First-principles data

Formula  Space group  System  Functional  Remark  Formation energy [eV per atom]  experiment
Bi2 Se1 Te2  P2₁/m  -  LDA  doubtful: it includes the strain energy of another functional's geometry  -0.18  Bi2 Se1 Te2 (R-3m): formation enthalpy -102 kJ/mol, or -0.211 eV per atom (at 298 K, by electromotive force measurements)
Br2 Cl1 Cr1  C2/m  free-standing 2D crystal, 1L  r²SCAN+rVV10  -  -1.33  -
TlSe-type InGaTe₂  I4/mcm  -  LDA  doubtful: it includes the strain energy of another functional's geometry  -0.25  -
Pt1 Se3 Ta1 Te1  Cm  free-standing 2D crystal, 1L  rev-vdW-DF2  doubtful: it includes the strain energy of another functional's geometry  -0.35  -
La2 Rh1  R-3m  -  r2SCAN  -  -0.60  -
CoPTe  Pca21  -  HSE06  doubtful: it includes the strain energy of another functional's geometry  -0.28  -
Ir1 O4 Ti1  I4₁md  -  r²SCAN+D3(BJ)  -  -2.07  -
N2 P1 Sn1 Ti4  P-6m2  -  PET-OMat-S (machine-learned potential)  -  -1.29  -
Au4 In1 Sb1  F-43m  -  LDA  doubtful: it includes the strain energy of another functional's geometry  0.05  -
In3Te  R-3m  -  HSE06  doubtful: it includes the strain energy of another functional's geometry  -0.13  -
Sn1 V1 W1  I4/mmm  -  PBEsol  -  -0.04  -
B1 Ca1 Co2 P1  I4mm  -  LDA  doubtful: it includes the strain energy of another functional's geometry  -0.67  -
Ag1 Cu3 Hg3 Pt1  Pmmm  -  PBEsol  -  0.07  -
Al1 Cu1 Pt2  I4/mmm  -  PBEsol  -  -0.71  -
AgZnPO₄ (silver zinc phosphate)  I-4  -  SevenNet-0 (machine-learned potential)  -  -1.66  -
monoclinic AgCNS  -  -  r2SCAN  -  0.16  formation enthalpy 88 kJ/mol (298 K)
Cd1 Cs1 F5 K1 Rb1  Imm2  -  LDA  doubtful: it includes the strain energy of another functional's geometry  -2.71  -
Nb3 Se8 W1  Cm  -  PET-MAD-S 1.6 (machine-learned potential)  doubtful: it includes the strain energy of another functional's geometry  -0.90  -
Bi1 Ge4 S4 Sb3 Te6  Cm  -  rev-vdW-DF2  -  -0.15  -
Ti2Ag5  I4/mmm  -  r2SCAN  -  -0.03  -
Zr2Se3Te  Cc  -  rev-vdW-DF2  -  -1.23  -
Ga2 Si2 Sr1  P-3m1  -  HSE06  doubtful: it includes the strain energy of another functional's geometry  -0.24  -
SnGe3O4  P1  -  rev-vdW-DF2  -  -1.37  -
Ge2 Hf1 Ti2  P4/mbm  -  r²SCAN+SOC  doubtful: it includes the strain energy of another functional's geometry  -0.70  -
H1 Li2 P1 Sr1  Cmcm  -  HSE06  -  -0.82  -
C4 Ga1 O4 Sc3 Y4  Pm  -  PBEsol  -  -1.73  -
K1 Na1 Pd1 S2  Cmc2₁  -  r2SCAN  -  -1.04  -
Sc2PdGa3  P63/mmc  -  PET-OMat-S (machine-learned potential)  -  -0.69  -
Al5 Mo1 Ru6  Immm  -  r2SCAN  -  -0.67  -
Mo2 O6 W1  P4₂/mnm  -  r²SCAN+rVV10  -  -2.09  -
Ga1 Ni3 Y4  Pmm2  -  r2SCAN  -  -0.47  -
Ag1 Au3 Cr2 Pd2  Fmmm  -  PBEsol  -  0.03  -